With MACE-MPA-0 (machine-learned potential), we obtain for SnSi5C6 in P3m1, No. 156 (-1.2% biaxial strain in the (0001) plane) a volume of 11.2 Å³ per atom.
Calculations on TaW3S8 in Cm, No. 8 (-1% biaxial strain in the (100) plane) with PBE+D3(BJ) yield a volume of 17.3 Å³ per atom.
Calculations on α-quartz silica in P3221, No. 154 (-1.5% biaxial strain in the (0001) plane) with MACE-MPA-0 (machine-learned potential) yield a volume of 13.0 Å³ per atom. As measured, unstrained SiO2 (P3121) has a volume of 12.58 Å³/atom (diffraction).
Calculations on Ba2SnTiO6 in P4/mmm, No. 123 (+0.5% biaxial strain in the (110) plane) with rigid-ion Morse (force field) yield a volume of 13.5 Å³ per atom.